Computed values

formula, space group, system, functional, mean atomic volume [Å3/atom], observed
cubic BaZrO3, Pm-3m, at 3 GPa, SevenNet-0 (machine-learned potential), 15.1, BaZrO3 (Pm-3m) at ambient pressure: volume = 14.73 Å³/atom (diffraction)